Simulation summary

1. Al<sub>3</sub>NiFe<sub>2</sub> in #123: HLE17 average DOS within approximately ±0.2 eV of the Fermi level 0.719 states/eV per atom, DOS spin polarization near E<sub>F</sub> -51.87 %, max. atomic spin moment m<sub>s</sub> 1.972 μ_B
2. Si<sub>5</sub>Ge<sub>4</sub>Sn in #44: HSE06 cell volume per atom 22.4 Å³/atom
3. CdMg2ZnS4 in P3m1: HSE06 ΔE<sub>f</sub> -1.18 eV/atom
4. NiCo2 in Fd-3m: PBEsol cell volume per atom 11.0 Å³/atom
5. Ti<sub>3</sub>SnPb<sub>2</sub>O<sub>9</sub> in #65: r2SCAN direction-averaged hole mass m<sub>h</sub> (harmonic mean) 0.501 m_0, optical transition energy (median) 5.472 eV
6. Ge<sub>3</sub>Si<sub>2</sub>C<sub>3</sub> in #42: PBEsol cell volume per atom 13.4 Å³/atom
7. K<sub>2</sub>Sb<sub>2</sub>SSe<sub>3</sub> in #1, at 4 GPa: SevenNet-l3i5 (machine-learned potential) cell volume per atom 27.4 Å³/atom
8. ZnCN<sub>2</sub> in #166, +2% uniaxial strain along [1-100]: HSE06 calculated bandgap 3.31 eV [experiment: unstrained ZnCN2 (I-42d): band gap 4.32 eV (indirect gap)]
9. Y2CoNi4Sn3 in P-4m2: PET-OMat-S (machine-learned potential) bulk modulus 100 GPa
10. Co<sub>2</sub>W in #227: RPA@PBEsol (remark: doubtful: it includes the strain energy of another functional's geometry) ΔE<sub>f</sub> 0.12 eV/atom
11. C<sub>12</sub>F<sub>8</sub>N<sub>4</sub>S<sub>2</sub> in #12: TASK calculated lowest direct band-gap energy E<sub>dir</sub> 0.686 eV
12. double perovskite MoFePb<sub>2</sub>O<sub>6</sub>: MACE-MPA-0 (machine-learned potential) longitudinal sound speed in the polycrystalline material 5.315 km s⁻¹, polycrystalline shear wave velocity 2.637 km s⁻¹, Θ<sub>D</sub> (elastic) 373.2 K
13. ZnKRbTe in #216, on the lattice of RbKHgTe: HSE06 elastic modulus C<sub>44</sub> 9.44 GPa, ν<sub>VRH</sub> 0.235, longitudinal sound speed in the polycrystalline material 2.592 km s⁻¹, polycrystalline shear wave velocity 1.525 km s⁻¹, Θ<sub>D</sub> (elastic) 148.3 K
14. SnHf<sub>4</sub>S<sub>3</sub>Se<sub>7</sub> in #156, +1.6% uniaxial strain along [1-100], other dimensions held: HSE06+D3 mean nearest-neighbour distance 2.619 Å, minimum first-shell coordination distance d<sub>min</sub> of S 2.544 Å, first-shell S bond distance (max.) 2.604 Å
15. TiHfP in #189: PET-MAD-S 1.6 (machine-learned potential) elastic modulus C<sub>44</sub> 89.58 GPa, ν<sub>VRH</sub> 0.276, longitudinal sound speed in the polycrystalline material 5.192 km s⁻¹, polycrystalline shear wave velocity 2.889 km s⁻¹, Θ<sub>D</sub> (elastic) 379.7 K
16. Cu3Au-type Cu<sub>3</sub>Pt, +1.5% uniaxial strain along [110]: MACE-MPA-0 (machine-learned potential) cell volume per atom 13.0 Å³/atom
17. Ta<sub>2</sub>NiO<sub>6</sub> in #113: HSE06 magnetic moment 0.22 μ_B/atom
18. SrAg2S2 in I41/amd: vdW-DF-cx direction-averaged hole mass m<sub>h</sub> (harmonic mean) 0.489 m_0
19. Cu2PdAuSn2 in P4/nmm: r2SCAN a 3.977 Å, c-axis length 13.14 Å, mass density 10.68 g/cm^3, mean nearest-neighbour distance 2.661 Å
20. Ni<sub>7</sub>Fe<sub>3</sub> in #12, +4.5% biaxial strain in the (001) plane: PBEsol cell volume per atom 11.2 Å³/atom
21. Sc6TaO12 in R-3: MACE-MPA-0 (machine-learned potential) ΔE<sub>f</sub> -3.48 eV/atom
22. Al<sub>5</sub>Ni<sub>3</sub>IrRu in #99, +3% biaxial strain in the (001) plane, other dimensions held: SCAN average DOS within approximately ±0.2 eV of the Fermi level 0.396 states/eV per atom
23. Sb2O3 in P21/m, at 8 GPa: r²SCANh calculated bandgap 3.03 eV [experiment: Sb2O3 (phase not stated) at ambient pressure: band gap 4.2 eV]
24. La<sub>2</sub>Cs<sub>2</sub>TeSe<sub>3</sub> in #156: r2SCAN elastic modulus C<sub>13</sub> 19.06 GPa, elastic modulus C<sub>33</sub> 54.14 GPa, elastic modulus C<sub>44</sub> 17.49 GPa, ν<sub>VRH</sub> 0.265, longitudinal sound speed in the polycrystalline material 3.328 km s⁻¹, polycrystalline shear wave velocity 1.882 km s⁻¹